Experimentally, Li2MnO3 (C2/m) has an optical gap of 2.03 eV (roughly, at an unstated temperature, from the optical absorption edge).
Q: What does vdW-DF give for monoclinic Li₂MnO₃?
A: The theoretical bandgap energy is 1.91 eV.

Q: What does PBE+U give for Gd2Cd3Bi4 (Cmce)?
A: The average volume per atom is 29.4 Å^3/atom.

Q: What does rigid-ion Morse (force field) give for TiGe3O8 (C2/m)?
A: The average volume per atom is 9.7 Å^3/atom.

Task: estimate the PBE+U result for K₂Co₂P₂O₉ (#2).
Answer: lattice parameter a 5.101 Å, b lattice parameter 6.407 Å and lattice parameter c 8.148 Å

Task: estimate the GGA-PBEsol result for YGaN2 (P3m1).
Answer: lowest Γ-point phonon frequency excluding acoustic modes (imaginary reported as negative) 119.3 cm^-1

Q: What does PBE+D3(BJ) give for Ga₅AlAs₆ (#156) (uniaxially strained by +0.8% along [11̄00]) (remark: doubtful: the gap is so narrow that the bands may be inverted)?
A: The conduction-band effective mass is 0.02 m₀.

Task: estimate the GGA-PBEsol result for Ag₂CuIn (#156) (+4.5% shear, axes [112̄0] and [0001]).
Answer: theoretical bandgap energy 0.00 eV

Task: estimate the MACE-MPA-0 (machine-learned potential) result for TiNiAl₂ (#139).
Answer: average volume per atom 13.8 Å^3/atom

Q: What does PBE+D3(BJ) give for PtSeTe (P3m1) (-1% uniaxial strain along [1-100])?
A: The N(E) within ~0.2 eV of EF is 0.343 states/eV per atom, the average vF is 5.410 10⁵ m/s, the strain-induced change in total energy is 0.856 meV/atom and the uniaxial stress σ (positive in tension) is -1.210 GPa.

Task: estimate the PET-OMAD-S (machine-learned potential) result for GeSi2 (P3m1).
Answer: average volume per atom 20.8 Å^3/atom

Task: estimate the GGA-PBEsol result for Mg₂SnSiN₄ (#39) (remark: doubtful).
Answer: directionally averaged hole effective mass (harmonic mean) 0.902 m₀

Q: What does PET-MAD-S 1.6 (machine-learned potential) give for Cs₂AgBiBr₆ (caesium silver bismuth bromide) (#225) (uniaxially strained by -2.25% along [111])?
A: The strain-induced change in total energy is 1.323 meV/atom and the uniaxial stress σ (positive in tension) is -0.512 GPa.

Q: What does optB88-vdW give for RhPd2Ni (Pmm2) (on the lattice of CoPd2Ni)?
A: The N(E) within ~0.2 eV of EF is 1.698 states/eV per atom, the average vF is 2.287 10⁵ m/s, the spin polarization near the Fermi level is -8.30 % and the largest on-site spin moment is 0.542 μB.

Q: What does HSE06@PBE give for Mg₃SeTe₂ (#44) (biaxially strained by +0.75% in the (010) plane)?
A: The theoretical bandgap energy is 2.90 eV.

Q: What does rigid-ion Morse (force field) give for MgNiTi2O6 (R3)?
A: The shear modulus (VRH average) is 81.05 GPa, the polycrystalline Young's modulus (Hill) is 209.7 GPa, the elastic stiffness c11 is 330.7 GPa, the elastic stiffness c12 is 131.1 GPa, the elastic stiffness c13 is 84.86 GPa and the elastic stiffness c33 is 277.7 GPa.

Q: What does GGA-PBEsol give for ScGaAl₂N₄ (#8) (external pressure of 2.5 GPa)?
A: The average volume per atom is 11.6 Å^3/atom.

Q: What does SevenNet-l3i5 (machine-learned potential) give for Cs₂Nb₂I₃Br₃ (#38) (biaxially strained by +1% in the (001) plane) (remark: without LO-TO splitting)?
A: The ω_max(Γ) is 266 cm^-1.

Task: estimate the LDA result for Pb₂ZrTiO₆ (lead zirconate titanate 50/50) (#123).
Answer: average volume per atom 12.8 Å^3/atom

Q: What does MACE-MPA-0 (machine-learned potential) give for MoRe₃ (#194)?
A: The average volume per atom is 15.4 Å^3/atom.

Q: What does GGA-PBE give for ordered ZnSe₀.₅Te₀.₅ (#156) (biaxially strained by -1% in the (101̄0) plane)?
A: The average volume per atom is 26.2 Å^3/atom.

Measurements on SiO2 (amorphous) find an electron mass of 0.5 m_e (film, tunnelling effective mass, thermally grown thin oxide, Fowler-Nordheim tunnelling).
Task: estimate the LDA result for high quartz (silicon(IV) oxide) (external pressure of 10 GPa).
Answer: conduction-band effective mass 0.54 m₀

Task: estimate the LDA result for MnFe₂Ni₉ (#65).
Answer: total magnetic moment per atom 1.19 Bohr magnetons per atom

Q: What does PBE+D3(BJ) give for WTaS4 (R3m)?
A: The average volume per atom is 17.9 Å^3/atom.

Q: What does PET-MAD-S 1.6+D3(BJ) (machine-learned potential) give for 1T-HfSe2 (P-3m1) (+1.5% shear strain between [11-20] and [0001])?
A: The lowest Γ-point phonon frequency excluding acoustic modes (imaginary reported as negative) is 109.9 cm^-1.